PdNi₆ (Immm), (010) plane strained biaxially by +1.6% by PBEsol -> calculated band-gap energy 0.00 eV
2H-CuAlO₂ (P6₃/mmc), (0001) biaxial strain, ε∥ = +2%, ε⊥ = 0 by PBEsol -> calculated band-gap energy 1.86 eV
ZrSi₂N₄ (P2₁/m), lattice fixed to that of GeSi₂N₄ by HSE06@PBE -> calculated band-gap energy 3.29 eV
TaNb3S8 (Cmmm) by r²SCAN -> calculated band-gap energy 0.00 eV
RbYS2 (R-3m), +2% biaxial strain in the (11-20) plane by HSE06@PBE -> calculated band-gap energy 3.37 eV; vs measured: RbYS2 (R-3m): band gap 4.04 eV (doped, band edge in photoluminescence excitation)
InAl₂B₂N₅ (R3m) by revPBE -> calculated band-gap energy 0.99 eV
Mg₂ScPO₂ (I4/mmm), at a pressure of 4 GPa by PBEsol -> calculated band-gap energy 0.00 eV
AuAlO₂ (I4mm), at a pressure of 8 GPa by HSE06 -> calculated band-gap energy 0.00 eV
thenardite-type Ag₂SO₄ by PBEsol -> calculated band-gap energy 1.07 eV; vs measured: optical gap 3.86 eV (at room temperature, by diffuse reflectance, on a polycrystalline sample)
SiO2 (Ima2), +2.25% biaxial strain in the (100) plane, other dimensions held by r²SCAN -> calculated band-gap energy 6.36 eV; vs measured: unstrained SiO2 (amorphous): band gap 8.8 eV (photoconductivity threshold taken as the gap)
B31 NiSi, (001) biaxial strain, ε∥ = +2.4%, ε⊥ = 0 by PBE -> calculated band-gap energy 0.00 eV; vs measured: unstrained NiSi (Pnma): band gap 0 eV (a metal, no gap)
beta-GaN by HSE06@PBE -> calculated band-gap energy 2.73 eV; vs measured: band gap 3.27 eV (sphalerite)
SrCoNO2 (P4/mmm) by PBEsol -> calculated band-gap energy 0.00 eV
Ca (Im-3m) by WC -> calculated band-gap energy 0.00 eV; vs measured: Ca (fcc, Fm-3m): band gap 0 eV (a metal, no gap)
Ba₄HfSnO₈ (C2/m) by r²SCAN -> calculated band-gap energy 3.91 eV
TiWRu₂ (P4/mmm), (001) plane strained biaxially by +1.5% by PBEsol -> calculated band-gap energy 0.00 eV
ordered Al₀.₅In₀.₅N (P3m1) by rSCAN -> calculated band-gap energy 1.46 eV; vs measured: Al0.5In0.5N (alloy, wurtzite, P63mc): optical gap 2.56 eV (film, sputtered on sapphire, degenerate n-type 10^20-10^21 cm-3, Burstein-Moss shifted)
mullite-type Bi₂Al₄O₉, +6.75% [001]/[010] shear strain by TPSS -> calculated band-gap energy 2.83 eV
TiNiGe (Pnma), at a pressure of 9 GPa by PBE -> calculated band-gap energy 0.00 eV
ordered Hf₀.₅Zr₀.₅O₂ (Pc) by GW (G0W0 from PBE) -> calculated band-gap energy 5.54 eV
ScPb₂NbO₆ (Amm2), (100) biaxial strain, ε∥ = +2%, ε⊥ = 0 by PBE -> calculated band-gap energy 2.91 eV; vs measured: unstrained ScPb2NbO6 (alloy, Pm-3m): band gap 3.2 eV (optical absorption edge)
K3Sb (P63/mmc), at 1 GPa by HSE06@PBE -> calculated band-gap energy 1.11 eV; vs measured: K3Sb (α, P63/mmc) at ambient pressure: band gap 1.1 eV
SnSi5 (P3m1) by HSE06 -> calculated band-gap energy 0.57 eV
ordered WS₀.₂₅Se₁.₇₅ (P3m1) by PBE+D3(BJ) -> calculated band-gap energy 0.72 eV